BaGa2SiS6 (P1); HSE06; calculated least direct gap: 4.03 eV; calculated band gap with spin-orbit coupling: 3.89 eV; density: 3.52 g/cm³; energy above competing phases: 5 meV/atom; vs expt.: BaGa2SiS6 (alloy, R3): band gap 3.75 eV; BaGa2SiS6 (trigonal, R3): band gap 3.75 eV, density 3.622 g/cm³ (calculated from lattice parameters, X-ray)
Ti8C4O3 (C2/m), (20-1) surface plane; r2SCAN; surface energy: 1.66 J/m2
Ca24Co5InO36 (P-3); HSE06; energy of formation: -2.44 eV/atom
Na2ZrGe2O7 (P-1), neutral O vacancy; r2SCAN; change of the net moment by a vacancy: 0.00 μB
Pb8ZrTi7O24 (Pm-3m); HSE06; density: 8.30 g/cm³; energy above competing phases: 57 meV/atom
barium tetragermanate-type BaSi4O9 (P321); HSE06; calculated least direct gap: 6.45 eV; calculated band gap with spin-orbit coupling: 6.45 eV
nitratine (NaNO3); r2SCAN; elongation of the equilibrium shape: 1; flatness of the equilibrium shape: 1.45; share of the equilibrium shape on its main form of face: 89 %; mean surface energy of the equilibrium shape: 0.21 J/m²; formation energy of a 5 nm particle: -0.978 eV per atom; sphericity of the equilibrium shape: 0.825
Cu2Ga2Se3S (C2); DD-RSH-CAM with spin-orbit coupling; calculated excess of the least direct gap over the band gap by DD-RSH-CAM: 0.00 eV